Computed values

* rock-salt silver(I) chloride in Fm$\bar{3}$m, cubic: DD-RSH-CAM with spin-orbit coupling offset of the lowest direct gap above the band gap calculated with DD-RSH-CAM 1.90 eV
* ordered EuI$_{1.5}$Cl$_{0.5}$ in Pmc2$_1$, orthorhombic: r2SCAN+rVV10 (remark: the magnetic order is undecided) net spin moment 2.33 Bohr magnetons per atom
* Ag1 Cd1 F4 in I4/mcm, tetragonal: DFT (r2SCAN) net spin moment 0.00 Bohr magnetons per atom
* Th2AsP2 in P4/nmm: DFT (r2SCAN) net spin moment 0.00 Bohr magnetons per atom
* Li2SiN2 in I-42d: DFT (r2SCAN) net spin moment 0.00 Bohr magnetons per atom
* I6 La1 Li3 in Amm2, orthorhombic: r2SCAN+rVV10 density 4.52 g cm⁻³, energy relative to the most stable decomposition products 62 meV per atom, cohesive energy per atom 3.25 eV/atom
* F3 Na4 Nb1 S2 in R3m, rhombohedral: HSE06+D3 calculated direct gap E$_g$^dir 2.19 eV, density 3.67 g cm⁻³, energy relative to the most stable decomposition products 10 meV per atom
* scheelite-type NH$_4$ReO$_4$: r2SCAN+rVV10 net spin moment 0.00 Bohr magnetons per atom
* Ag1 Al2 Na1 S4 in Pc, monoclinic: DFT-PBE density 2.87 g cm⁻³, energy relative to the most stable decomposition products -14 meV per atom, cohesive energy per atom 3.83 eV/atom
* Br6 Cl1 Cs1 Mo2 in I4$_1$/amd, tetragonal: r2SCAN+U+rVV10 net spin moment 0.00 Bohr magnetons per atom
* cubic perovskite strontium cobaltite in Pm$\bar{3}$m, cubic: r2SCAN+U net spin moment 0.58 Bohr magnetons per atom; vs observed: saturation moment per atom = 0.5 μB (cubic perovskite)
* Na2As2Se3S in P1: DFT (r2SCAN) average volume per atom 25.3 Å³/atom
* Fe1 La1 Si2 in Cmcm, orthorhombic: DFT (r2SCAN) net spin moment 0.00 Bohr magnetons per atom
* N5 Nb1 U4 in I4/m, tetragonal: DFT (r2SCAN) formation energy from the elements -1.46 eV/atom
* Cr3 Mo3 Rb2 S6 in P$\bar{6}$, hexagonal: r2SCAN+rVV10 average volume per atom 20.8 Å³/atom
* Li2O in Fm-3m: DFT (r2SCAN) shear modulus μ 76 GPa, Young's modulus 177 GPa; vs observed: Young's modulus = 140 GPa (ceramic)